Q: What does RPBE give for tetragonal CeCu2Si2 (I4/mmm) (remark: in its own antiferromagnetic order)?
A: The magnetization M is 0.0 μB/atom.

Task: estimate the r²SCAN, corrected for spin-orbit coupling result for tetragonal K2ZnSn2Se6 (P4/ncc).
Answer: E_f -0.9 eV/atom

Q: What does revPBE give for rhombohedral Li2WO4 (R-3)?
A: The a is 14.780 Å and the cell parameter along the c axis is 9.855 Å.
In the lab, Li2WO4 (R-3) shows a = 14.361, c = 9.602 Å (phenakite type, single crystal, X-ray diffraction).

Q: What does r²SCAN+D3 give for trigonal PtSe2 (P-3m1)?
A: The E_f is -0.4 eV/atom.

Q: What does hybrid DFT (HSE06) give for skutterudite CoAs3?
A: The aggregate shear modulus is 101 GPa, the orientation-averaged Young's modulus is 239 GPa, the ν (polycrystalline) is 0.182, the single-crystal elastic constant C11 is 278 GPa, the single-crystal elastic constant C12 is 48.6 GPa and the single-crystal elastic constant C13 is 48.6 GPa.

Q: What does DFT (PBEsol) give for Bi4GeTe7 (P-3m1)?
A: The E_f is -0.2 eV/atom.
When Bi4GeTe7 (P-3m1) is measured, the formation enthalpy is -191 kJ/mol, or -0.165 eV/atom (quantitative DTA).

Q: What does HSE06+D3 give for cubic LiH (Fm-3m)?
A: The aggregate shear modulus is 55.9 GPa, the orientation-averaged Young's modulus is 117 GPa, the ν (polycrystalline) is 0.0487, the single-crystal elastic constant C11 is 115 GPa, the single-crystal elastic constant C12 is 7.5 GPa and the single-crystal elastic constant C13 is 7.5 GPa.
As measured, LiH (Fm-3m) has a shear modulus of 35.6 GPa (polycrystal, 298 K, 7Li isotope, ultrasound), a Young's modulus of 76 GPa (polycrystal, 298 K, 7Li isotope, ultrasound), a Poisson's ratio of 0.106 (isotropic average of measured elastic constants), a C11 of 67.2 GPa (298 K, adiabatic, 7Li isotope) and a C12 of 14.9 GPa (298 K, adiabatic, 7Li isotope).

Q: What does G0W0 from r²SCAN give for CsCl-type TlBr (Pm-3m) (structure relaxed with r2SCAN+rVV10)?
A: The theoretical VBM–CBM gap is 3.3 eV.
In the lab, it shows a band gap of 2.66 eV (CsCl structure, 4.2 K, indirect, X6+ to R6-).

Task: estimate the BLYP result for rock-salt LaS (Fm-3m).
Answer: compression modulus 71 GPa
Experimentally, it has a bulk modulus of 83 GPa (fcc).

Q: What does B3LYP give for hcp Zn (P63/mmc) (remark: without LO-TO splitting)?
A: The top zone-centre optical mode is 88 1/cm.
In the lab, it shows a highest zone-centre phonon of 4.57 THz, or 152 cm⁻¹ (hcp, 80 K, Γ3+ mode).

Task: estimate the r²SCAN+D4 result for tetragonal NaInTe2 (I4/mcm).
Answer: E_f -0.7 eV/atom

Task: estimate the RPBE result for YCrO4 (I41/amd).
Answer: single-crystal elastic constant C33 268 GPa, single-crystal elastic constant C44 43.2 GPa and single-crystal elastic constant C66 16.8 GPa

Task: estimate the r²SCAN+D4 result for C14 HfMn2 (remark: in its own antiferromagnetic order).
Answer: magnetization M 0.0 μB/atom

Task: estimate the r²SCAN0 result for tetragonal UB4 (P4/mbm).
Answer: a 7.142 Å and cell parameter along the c axis 4.030 Å
In experiments on it, a = 7.08, c = 3.978 Å (ThB4 type, X-ray diffraction).

Task: estimate the PBE+D3 result for ferroelectric LiNbO3.
Answer: a 5.130 Å and cell parameter along the c axis 13.890 Å
In the lab, it shows a = 5.138, c = 13.848 Å (rhombohedral perovskite).

Task: estimate the revPBE result for zincblende ZnS.
Answer: compression modulus 64 GPa
As measured, it has a bulk modulus of 75.2 GPa (sphalerite).

Task: estimate the DFT (r2SCAN) result for cubic LiI (Fm-3m).
Answer: average volume per atom 27 Å^3/atom
In experiments on it, the volume is 27.00 Å³/atom (diffraction).

Q: What does PBEsol, Reuss's bound at 300 K, on the crystal relaxed again in that give for bixbyite In2O3?
A: The compression modulus is 153 GPa.
Measurements on In2O3 (Ia-3) find a bulk modulus of 184 GPa (powder, synchrotron XRD in diamond anvil cell at room temperature).

Task: estimate the RPBE result for monoclinic Na2CdGe2S6 (Cc) (remark: it relaxed far from the starting structure).
Answer: a 8.162 Å, unit-cell edge length b 12.940 Å, cell parameter along the c axis 12.220 Å and beta 100.61 deg

Q: What does HSE06+D3 give for rhombohedral CuSiO3·H2O (R-3)?
A: The compression modulus is 101 GPa.

Q: What does SCAN give for 1T-TiSe2?
A: The average volume per atom is 23 Å^3/atom.
In experiments on TiSe2 (P-3m1), the volume is 21.80 Å³/atom (diffraction).

Task: estimate the OFR2 result for C15 HfCo2 (Fd-3m).
Answer: E_f -0.4 eV/atom
Experimentally, HfCo2 (Fd-3m) has a formation enthalpy of -118.2 kJ/mol (298 K, direct synthesis calorimetry).

Task: estimate the hybrid DFT (HSE06) result for tetragonal BaMn2P2 (I4/mmm).
Answer: Debye temperature θ_D 310 K
When it is measured, the Debye temperature is 348 K (ThCr2Si2-type tetragonal, single crystal, calorimetric, low-temperature heat capacity).

Task: estimate the MS2 result for delta-AuSn (P63/mmc).
Answer: average volume per atom 23 Å^3/atom
When AuSn (P63/mmc) is measured, the volume is 22.35 Å³/atom (diffraction).

Q: What does PBEsol, harmonic, on the crystal relaxed again in that give for ZnAl2O4 spinel (remark: without LO-TO splitting)?
A: The top zone-centre optical mode is 752 1/cm.
Experimentally, ZnAl2O4 (Fd-3m) has a highest zone-centre phonon of 758 cm⁻¹ (single crystal, Raman).

Q: What does rev-vdW-DF2 give for sylvanite (AgAuTe4)?
A: The aggregate shear modulus is 21.4 GPa, the orientation-averaged Young's modulus is 53.8 GPa, the ν (polycrystalline) is 0.257, the single-crystal elastic constant C11 is 62.2 GPa, the single-crystal elastic constant C12 is 29.6 GPa and the single-crystal elastic constant C13 is 22.5 GPa.

Task: estimate the revPBE result for rock-salt SrSe (Fm-3m).
Answer: E_f -2.0 eV/atom
Measurements on it find a formation enthalpy of -1.999 eV/atom (298 K).

Task: estimate the DFT (PBE) result for olivine-type Mg2GeSe4.
Answer: E_f -0.8 eV/atom

Q: What does HSE06+D3 give for tetragonal EuIr2Si2 (I4/mmm)?
A: The Debye temperature θ_D is 407 K.
Measurements on EuIr2Si2 (I4/mmm) find a Debye temperature of 270 K (single crystal, calorimetric, low-temperature specific heat).

Q: What does hybrid DFT (HSE06) give for α-Bi2O3 (P21/c)?
A: The a is 5.840 Å, the unit-cell edge length b is 8.412 Å, the cell parameter along the c axis is 7.555 Å and the beta is 113.17 deg.
Experiment gives Bi2O3 (P21/c) a = 5.849, b = 8.164, c = 7.504 Å (alpha, monoclinic, 300 K, synchrotron powder XRD, on the paper's own axes).

Task: estimate the PBE0 result for schafarzikite (FeSb2O4).
Answer: top Γ-point phonon frequency ν_max with the long-range dipole-dipole (LO-TO) correction 750 1/cm

Task: estimate the SCAN result for skutterudite LaOs4Sb12.
Answer: average volume per atom 24 Å^3/atom